Calculations on HfCoCuSi2 (I-4m2) with PBEsol yield a volume of 13 Å³ per atom.
Calculations on MgLiCuSnS4 (I-4) with LDA yield a volume of 20 Å³ per atom.
With PET-OMat-S (machine-learned potential), we obtain for In4GaPAs4 (Imm2) (-0.8% uniaxial strain along [010]) a volume of 28 Å³ per atom.
With BEEF-vdW, we obtain for PbTi2O5 (Pmmn) a volume of 15 Å³ per atom.
With LDA, we obtain for YAlO2S (P4mm) a volume of 14 Å³ per atom.
Calculations on Cs2Na2OAt2 (I4/mmm) with PET-MAD-S 1.6+D3(BJ) (machine-learned potential) yield a volume of 37 Å³ per atom.
With LDA, we obtain for AgZn2AlO4 (I-42m) a volume of 12 Å³ per atom.
With r2SCAN, we obtain for CaSnP2 (I-42d) a volume of 27 Å³ per atom.
Calculations on SrCa3Cu (Pm-3m) with r2SCAN+rVV10 yield a volume of 38 Å³ per atom.
Calculations on W6AlGa2C3 (Cm) with SevenNet-0 (machine-learned potential) yield a volume of 13 Å³ per atom.
With HSE12, we obtain for PtCu (P4mm) a volume of 14 Å³ per atom.
With PBEsol, we obtain for hcp Cd (P63/mmc) (at 3 GPa) a volume of 20 Å³ per atom. In experiments on Cd (P63/mmc) at ambient pressure, the volume is 21.59 Å³/atom (diffraction).
Calculations on Mg6TiO8 (Fm-3m) (under uniaxial strain of -1.5% in the [001] direction) with SevenNet-0 (machine-learned potential) yield a volume of 10 Å³ per atom.
Calculations on In4Pb (C2/m) with HSE12 yield a volume of 28 Å³ per atom.
Calculations on Rh5Au (P4/mmm) with r2SCAN yield a volume of 14 Å³ per atom.
With PBEsol, we obtain for HfCuZn4 (P6/mmm) a volume of 15 Å³ per atom.